We ran the learned potential PET-OMATPES, at its own relaxed structure and not DFT's on orthorhombic UO2F (Pnma) and found that its MLIP-relaxed volume is 12.20 Å3/atom, its formation energy ΔEf with structures relaxed and evaluated by a machine-learned interatomic potential is -3.547 eV atom⁻¹ and its MLIP energy above competing phases (MLIP-relaxed structures) is 112 meV/atom. When monoclinic PdZrTaS6 (Cm) is calculated with the learned potential PET-MAD, at its own relaxed structure and not DFT's, the MLIP-relaxed volume is 19.42 Å3/atom, the formation energy ΔEf with structures relaxed and evaluated by a machine-learned interatomic potential is -1.054 eV atom⁻¹ and the MLIP energy above competing phases (MLIP-relaxed structures) is 103 meV/atom. When Sr2Ni2GeP (Pnma) is calculated with the learned potential PET-OMATPES, at its own relaxed structure and not DFT's, the MLIP-relaxed volume is 21.28 Å3/atom, the formation energy ΔEf with structures relaxed and evaluated by a machine-learned interatomic potential is -0.579 eV atom⁻¹ and the MLIP energy above competing phases (MLIP-relaxed structures) is 185 meV/atom. We ran the learned potential PET-MAD, at its own relaxed structure and not DFT's on Na3RuAs2 (Ibam) and found that its MLIP-relaxed volume is 23.04 Å3/atom, its formation energy ΔEf with structures relaxed and evaluated by a machine-learned interatomic potential is -0.444 eV atom⁻¹ and its MLIP energy above competing phases (MLIP-relaxed structures) is 70 meV/atom. When Gd3PdAl5 (P-62m) is calculated with the learned potential PET-OMATPES, at its own relaxed structure and not DFT's, the MLIP-relaxed volume is 20.95 Å3/atom, the formation energy ΔEf with structures relaxed and evaluated by a machine-learned interatomic potential is -0.644 eV atom⁻¹ and the MLIP energy above competing phases (MLIP-relaxed structures) is 33 meV/atom. When HfNiBi (F-43m) is calculated with the learned potential PET-OMATPES, at its own relaxed structure and not DFT's, the MLIP-relaxed volume is 20.07 Å3/atom, the formation energy ΔEf with structures relaxed and evaluated by a machine-learned interatomic potential is -0.235 eV atom⁻¹ and the MLIP energy above competing phases (MLIP-relaxed structures) is 178 meV/atom. When tetragonal Rb3Mn4F12 (P4/mmm) is calculated with the learned potential PET-OMATPES, at its own relaxed structure and not DFT's, the MLIP-relaxed volume is 15.00 Å3/atom, the formation energy ΔEf with structures relaxed and evaluated by a machine-learned interatomic potential is -3.027 eV atom⁻¹ and the MLIP energy above competing phases (MLIP-relaxed structures) is 10 meV/atom. When rhombohedral La3SbO4Cl (R3m) is calculated with the learned potential PET-MAD, at its own relaxed structure and not DFT's, the MLIP-relaxed volume is 20.99 Å3/atom, the formation energy ΔEf with structures relaxed and evaluated by a machine-learned interatomic potential is -3.171 eV atom⁻¹ and the MLIP energy above competing phases (MLIP-relaxed structures) is 52 meV/atom. When hexagonal Hf9Re4Pt (P63/mmc) is calculated with the learned potential PET-MAD, at its own relaxed structure and not DFT's, the MLIP-relaxed volume is 19.69 Å3/atom, the formation energy ΔEf with structures relaxed and evaluated by a machine-learned interatomic potential is -0.469 eV atom⁻¹ and the MLIP energy above competing phases (MLIP-relaxed structures) is -18 meV/atom. We ran the learned potential PET-MAD, at its own relaxed structure and not DFT's on tetragonal Na2OsP (P4/nmm) and found that its MLIP-relaxed volume is 23.28 Å3/atom, its formation energy ΔEf with structures relaxed and evaluated by a machine-learned interatomic potential is -0.303 eV atom⁻¹ and its MLIP energy above competing phases (MLIP-relaxed structures) is 103 meV/atom. When SrSiN2 (I-42d) is calculated with the learned potential PET-MAD, at its own relaxed structure and not DFT's, the MLIP-relaxed volume is 13.09 Å3/atom, the formation energy ΔEf with structures relaxed and evaluated by a machine-learned interatomic potential is -1.336 eV atom⁻¹ and the MLIP energy above competing phases (MLIP-relaxed structures) is 53 meV/atom. Measurements on SrSiN2 (P21/c) find a volume of 13.81 Å³/atom (diffraction). We ran the learned potential PET-MAD, at its own relaxed structure and not DFT's on tetragonal LiPtGe (P4/nmm) and found that its MLIP-relaxed volume is 16.94 Å3/atom, its formation energy ΔEf with structures relaxed and evaluated by a machine-learned interatomic potential is -0.564 eV atom⁻¹ and its MLIP energy above competing phases (MLIP-relaxed structures) is 106 meV/atom. When PtAl (Pm-3m) is calculated with the learned potential PET-MAD, at its own relaxed structure and not DFT's, the MLIP-relaxed volume is 14.52 Å3/atom, the formation energy ΔEf with structures relaxed and evaluated by a machine-learned interatomic potential is -0.988 eV atom⁻¹ and the MLIP energy above competing phases (MLIP-relaxed structures) is 118 meV/atom. In the lab, PtAl (P213) shows a formation enthalpy of -47.95 kcal/mol (298 K). When hexagonal GdW2BeB5 (P63/mmc) is calculated with the learned potential PET-OMATPES, at its own relaxed structure and not DFT's, the MLIP-relaxed volume is 9.90 Å3/atom, the formation energy ΔEf with structures relaxed and evaluated by a machine-learned interatomic potential is -0.363 eV atom⁻¹ and the MLIP energy above competing phases (MLIP-relaxed structures) is 174 meV/atom. We ran the learned potential PET-OMATPES, at its own relaxed structure and not DFT's on hexagonal NbNi2Be3 (P6/mmm) and found that its MLIP-relaxed volume is 10.56 Å3/atom, its formation energy ΔEf with structures relaxed and evaluated by a machine-learned interatomic potential is -0.348 eV atom⁻¹ and its MLIP energy above competing phases (MLIP-relaxed structures) is 56 meV/atom. When tetragonal NaCaZr2As2 (I4mm) is calculated with the learned potential PET-MAD, at its own relaxed structure and not DFT's, the MLIP-relaxed volume is 22.97 Å3/atom, the formation energy ΔEf with structures relaxed and evaluated by a machine-learned interatomic potential is -0.926 eV atom⁻¹ and the MLIP energy above competing phases (MLIP-relaxed structures) is 137 meV/atom.